Computed values

r2SCAN+D4 gives nitronium nitrate (dinitrogen pentoxide) in P6₃/mmc a density of 2.21 g/cm³ and an E_compound − E_competing phases of 37 meV atom⁻¹. Experiment gives it a density of 2000 kg/m³ (solid, 298 K). HSE06 with spin-orbit coupling gives WSeBr₄ in P1̄ a valley splitting energy at the top of the valence band with the HSE06 hybrid functional of 0.000 meV. r2SCAN+rVV10 predicts that Li2PtH6 in Fm-3m has an average volume per atom of 8.2 Å3/atom. HSE06 predicts that HfSnO4 in P2/c has an E_f of -2.63 eV per atom. r2SCAN predicts that the neodymium silver titanium oxide NdAgTi₂O₆ in Cmcm has an E_f of -2.98 eV per atom. r2SCAN+rVV10 predicts that LiBF4 in P63 has an average volume per atom of 14.8 Å3/atom. Experimentally, LiBF4 (P3121) has a volume of 12.67 Å³/atom (200 K, diffraction). self-consistent phonons (a learned potential corrected by r2SCAN+rVV10, on DFT's structure as the potential relaxed it when warm) gives Au2HgAs2 in Cmcm (temperature: 600) a lowest static phonon frequency in the supercell at 600 K (SCPH, r2SCAN-corrected potential) of 9 cm^-1, a static frequency of the softest cell-doubling mode at 600 K (SCPH, r2SCAN-corrected potential) of 9 cm^-1, a static-limit frequency of the softest q = 0 optical phonon at 600 K from SCPH with a machine-learned force field corrected to r²SCAN of 14 cm^-1, a degree of anharmonicity at 600 K (SCPH, machine-learned potential corrected to r2SCAN+rVV10) of 0.36, a volume at 600 K from SCPH with an r2SCAN-corrected machine-learned potential of 24.54 Å3/atom and a SCPH lattice vibrational free energy at 600 K (r2SCAN-corrected machine-learned force field) of -239.4 meV atom⁻¹. r2SCAN+rVV10 predicts that K₂Be₂TeS₄ in C2/m has a density of 2.79 g/cm³, an E_compound − E_competing phases of 76 meV atom⁻¹ and an E_coh per atom of 3.74 eV per atom. r2SCAN+rVV10 predicts that the thallium palladium selenide TlPd₂Se₃ in P3̄m1 has a net spin moment of 0.00 μB/atom. HSE06 gives scheelite-type SrZnF₄ a static dielectric constant κ of 9.0. r2SCAN predicts that Sr3Pd2Bi2S in R-3m has a root mean square Fermi velocity of 5.47 10⁵ m/s and an intermediate-to-minimum plasma frequency ratio of 9.8. r2SCAN+D4 gives MoO3 in P4/nmm a density of 4.24 g/cm³. Experiment gives MoO3 (Pnma) a density of 4.7 g/cm³ (298 K).